First-principles data

Ge4SSe3 in Pm, +3.6% uniaxial strain along [100], other dimensions held by rVV10 (remark: without LO-TO splitting) => highest zone-center phonon frequency 273 cm⁻¹
cristobalite-type aluminum phosphate in I-4 by GW (G0W0 from PBE) => theoretical smallest direct gap 8.859 eV
Ni2 O4 Sc1 in P-1 by PBE+U => lattice constant a 5.418 Å, lattice constant b 5.456 Å, lattice constant c 5.970 Å
C7 Nb4 Ta3 in C2/m, at the lattice parameters of Ta$_3$Nb$_4$N$_7$ by PBE => density of states within about 0.4 eV of the Fermi level 0.328 states/eV per atom
K1 O2 Sb1 in R-3m by r2SCAN => formation energy -1.22 eV per atom
Al4 C1 Hf8 N3 in P-3m1, (0001) biaxial strain, ε$_∥$ = +4.5%, ε$_⊥$ = 0 by SevenNet-l3i5 (machine-learned potential) => energy relative to the unstrained cell 63.09 meV/atom, mean in-plane stress, positive in tension 12.60 GPa
hafnium silicate in P-4m2 by AM05 => formation energy -2.68 eV per atom [experiment: HfSiO4 (hafnon (zircon structure), I41/amd): formation enthalpy -2050.6 kJ/mol (298 K, drop solution calorimetry)]
Co2 Ru1 Si8 Ti1 in Pmm2 by MACE-MPA-0 (machine-learned potential) (remark: without LO-TO splitting) => highest zone-center phonon frequency 443 cm⁻¹
silver selenide in Pn-3m by LDA => lattice constant a 5.519 Å, density 5.822 g/cm³, mean distance to the nearest neighbour 2.390 Å, shortest distance from Ag to its first shell of neighbours 2.390 Å, longest distance from Ag to its first shell of neighbours 2.390 Å [experiment: Ag2Se (α, orthorhombic, P212121): density 8.24 g/cm³ (X-ray)]
Pb3 S2 Se3 Te1 Zn3 in P31m by PET-OMat-S (machine-learned potential) => formation energy -0.48 eV per atom
Ga1 In5 N6 in P3m1, +3% (0001) biaxial strain by PBEsol => strain normal to the (0001) plane -2.253 %
ZrSi2 in Cmcm by PBE => volume 16.8 Å³ per atom [experiment: volume 16.71 Å³/atom (diffraction)]
ScZrVMn in Pmmm, +2.25% shear strain between [100] and [010] by PW91 (remark: not the ground state) => density of states within about 0.2 eV of the Fermi level 1.322 states/eV per atom, mean Fermi velocity 2.469 10⁵ m/s, spin polarisation near the Fermi level -37.19 %, largest spin moment on one atom 1.868 μB
Al4 Co2 Ir1 Ni1 in Pmmm, (001) biaxial strain, ε$_∥$ = -2.25%, ε$_⊥$ = 0 by PBEsol => density of states within about 0.2 eV of the Fermi level 0.469 states/eV per atom, largest spin moment on one atom 0.043 μB, energy relative to the unstrained cell 17.57 meV/atom, mean in-plane stress, positive in tension -10.57 GPa
Ag1 Au1 Pb3 in C2, ε_[001] = -3%, uniaxial by r2SCAN => longest distance from Pb to its first shell of neighbours 3.815 Å, mean transverse strain 1.922 %
Zr2Ti4NbN7 in R-3m by PET-OMAD-S (machine-learned potential) => lowest optical phonon at the zone centre (negative if imaginary) 93.77 cm⁻¹
YSc2In2N5 in Cm, -3% biaxial strain in the (001) plane by PBE => lattice constant a 10.61 Å, lattice constant b 3.213 Å, lattice constant c 8.139 Å, density 6.426 g/cm³, mean distance to the nearest neighbour 2.250 Å, shortest distance from N to its first shell of neighbours 2.214 Å
C1 Hf1 N1 Ti1 in R-3m, ε_[11-20] = +2%, uniaxial by WC => theoretical band gap 0.00 eV
ordered AlSe$_{0.5}$S$_{0.5}$ in P-6m2, (0001) biaxial strain, ε$_∥$ = +2.4%, ε$_⊥$ = 0 by GW (G0W0 from PBE) => theoretical band gap 2.10 eV
Ge1 O8 Ti3 in P312 by PBEsol (remark: doubtful) => hole mass (harmonic mean over directions) 1.720 m_e
TlScS2 in P63/mmc, +2% biaxial strain in the (0001) plane by PET-OMAD-S (machine-learned potential) => volume 22.7 Å³ per atom
Al1 Co2 Ni1 in C2/m by PET-OMat-S (machine-learned potential) => volume 11.4 Å³ per atom
Hf1 O8 Ti2 Zr1 in P-1 by LDA (VWN) => theoretical band gap 2.06 eV
Cd2 Se3 Sn1 in I4/mmm, -1.2% (100) biaxial strain by PET-OMAD-S (machine-learned potential) => volume 23.3 Å³ per atom